First-principles data

As measured, K3Cu3Th2S7 (Cmcm) has an optical gap of 2.49 eV (at an unstated temperature, by optical spectroscopy). We ran G0W0@PBE on K₃Cu₃Th₂S₇ (#63) (using the r²SCAN-relaxed structure) and found that its theoretical Eg (direct) is 2.73 eV. When La₆IrBr₁₀ (#2) is calculated with HSE, the theoretical Eg (direct) is 0.67 eV and the theoretical energy gap including spin-orbit interaction is 0.54 eV.